Calculations on CoAl2 (Fm-3m) with PET-OMAD-S (machine-learned potential) yield a shear modulus (Hill average) of 62.60 GPa, a Young's modulus (Hill average) of 158.6 GPa, an elastic constant C11 of 201.9 GPa, an elastic constant C12 of 69.16 GPa, an elastic constant C44 of 60.21 GPa and a highest zone-centre vibration of the computed cell of 332.3 cm⁻¹.

With PBEsol, we obtain for Ag2GeTe2Se (Cmc21) a shear modulus (Hill average) of 13.61 GPa, a Young's modulus (Hill average) of 37.42 GPa, a Poisson's ratio (Hill average) of 0.375, a longitudinal speed of sound in a polycrystal of 3.347 km/s, a transverse speed of sound in a polycrystal of 1.498 km/s and an elastic Debye temperature of 164.9 K.

Calculations on Mg2CaI6 (C2/m) with PET-OMat-S+D3(BJ) (machine-learned potential) yield a shear modulus (Hill average) of 6.29 GPa, a Young's modulus (Hill average) of 16.50 GPa and a Poisson's ratio (Hill average) of 0.312.

Calculations on Mg2Pd (I4/mcm) with PBEsol yield a shear modulus (Hill average) of 29.38 GPa, a Young's modulus (Hill average) of 76.64 GPa, an elastic constant C11 of 93.99 GPa, an elastic constant C12 of 66.74 GPa, an elastic constant C13 of 31.58 GPa and an elastic constant C33 of 140.2 GPa.

With MACE-MPA-0 (machine-learned potential), we obtain for Nb4PdAg (Cmmm) a shear modulus (Hill average) of 57.52 GPa, a Young's modulus (Hill average) of 154.1 GPa, a Poisson's ratio (Hill average) of 0.339, a longitudinal speed of sound in a polycrystal of 5.045 km/s, a transverse speed of sound in a polycrystal of 2.488 km/s and an elastic Debye temperature of 320.6 K.

With PET-OMAD-S (machine-learned potential), we obtain for Ti6CuTe2 (P-62m) a shear modulus (Hill average) of 58.14 GPa, a Young's modulus (Hill average) of 150.5 GPa, an elastic constant C11 of 211.4 GPa, an elastic constant C12 of 80.97 GPa, an elastic constant C13 of 92.06 GPa and an elastic constant C33 of 154.6 GPa.

With SevenNet-0 (machine-learned potential), we obtain for SnPbSi4C2Ge4 (Cm) a shear modulus (Hill average) of 22.62 GPa, a Young's modulus (Hill average) of 60.97 GPa, a highest zone-centre vibration of the computed cell of 656.2 cm⁻¹, an energy of mixing from SnSi2CGe2 and PbSi2CGe2 in the P3m1 structure of -0.271 meV/atom, a Poisson's ratio (Hill average) of 0.348 and a longitudinal speed of sound in a polycrystal of 4.381 km/s.

With MACE-MPA-0 (machine-learned potential), we obtain for Na2TiWN4 (I-4) a shear modulus (Hill average) of 29.55 GPa, a Young's modulus (Hill average) of 74.68 GPa, an elastic constant C11 of 96.78 GPa, an elastic constant C12 of 26.18 GPa, an elastic constant C13 of 41.10 GPa and an elastic constant C33 of 66.30 GPa.

Calculations on ordered In0.5Al1.5BP3 (P3m1) with PET-OMat-S (machine-learned potential) yield a shear modulus (Hill average) of 46.48 GPa, a Young's modulus (Hill average) of 118.7 GPa, an elastic constant C11 of 137.6 GPa, an elastic constant C12 of 52.55 GPa, an elastic constant C13 of 52.25 GPa and an elastic constant C33 of 223.6 GPa.

With PBEsol, we obtain for SrCO3 (Ama2) a shear modulus (Hill average) of 18.27 GPa, a Young's modulus (Hill average) of 48.36 GPa, a Poisson's ratio (Hill average) of 0.324, a longitudinal speed of sound in a polycrystal of 4.478 km/s and a transverse speed of sound in a polycrystal of 2.286 km/s. In the lab, SrCO3 (Pnma) shows a longitudinal speed of sound of 5.3 km/s (isotropic average from Brillouin elastic constants) and a transverse speed of sound of 2.8 km/s (isotropic average from Brillouin elastic constants). In the lab, SrCO3 (strontianite (aragonite type), Pnma) shows a shear modulus of 32 GPa (single crystal, 298 K, from single-crystal stiffnesses, Brillouin spectroscopy).

Calculations on AuCuIn2Se4 (I-4) with PBEsol yield a shear modulus (Hill average) of 16.42 GPa, a Young's modulus (Hill average) of 45.25 GPa, an elastic constant C11 of 75.59 GPa, an elastic constant C12 of 54.03 GPa, an elastic constant C13 of 54.92 GPa and an elastic constant C33 of 77.44 GPa.

Calculations on YRh2Sn (I4/mmm) with PET-MAD-S 1.6 (machine-learned potential) (remark: doubtful: it relaxed to a cell whose proportions differ from the given one's by over 8%) yield a shear modulus (Hill average) of 26.83 GPa, a Young's modulus (Hill average) of 75.77 GPa, an elastic constant C11 of 203.5 GPa, an elastic constant C12 of 86.71 GPa, an elastic constant C13 of 138.2 GPa and an elastic constant C33 of 155.6 GPa.